Formula; Space group; Case; experiment; Method; Volume per atom [Å³ per atom]
SrNiSn2Si; I4mm; -; -; HSE06; 21.8
CdSnSeO6; P312; -; -; LDA; 11.7
MgTaPt2; P4/mmm; -; -; r²SCAN+D3(BJ)-ATM; 15.7
ZrNiCuSi2; I-4m2; +2.4% uniaxial strain along [100]; -; LDA; 13.5
rhombohedral Al4C3; R-3m; -; volume 11.42 Å³/atom (diffraction); PBEsol; 11.5
Zr2Se; P63/mmc; +0.5% biaxial strain in the (11-20) plane; unstrained Zr2Se (Pnnm): volume 19.91 Å³/atom (diffraction); PBEsol; 21.2
antiperovskite Sc3InN; -; -2.4% uniaxial strain along [110]; unstrained Sc3InN (Pm-3m): volume 17.60 Å³/atom (diffraction); OFR2; 17.2
hexagonal CrSi2; -; at 15 GPa; CrSi2 (P6422) at ambient pressure: volume 12.02 Å³/atom (diffraction); LAK; 11.0
Ca2Co3Au; R-3m; -2% biaxial strain in the (10-10) plane; -; PBEsol; 15.8
Mg3Zn2O5; I4/mmm; at 6 GPa; -; r2SCAN; 9.2
α-BeO; -; -; volume 6.90 Å³/atom (diffraction); WC; 7.0
RbGaGeBrCl5; P1; -; -; MACE-MPA-0 (machine-learned potential); 32.9